Computed values

- BN (P-6m2): HSEsol calculated direct gap E_g^dir 5.95 eV, mass density 2.19 g/cm^3, energy above the convex hull of competing phases -1253 meV atom⁻¹ [expt.: BN (hexagonal layered, P63/mmc): smallest direct gap = 6.36 eV (film, 300 K, photocurrent excitation spectroscopy); BN (phase not stated): density = 2.25 g/cm³ (ceramic, 0 to 5% porosity)]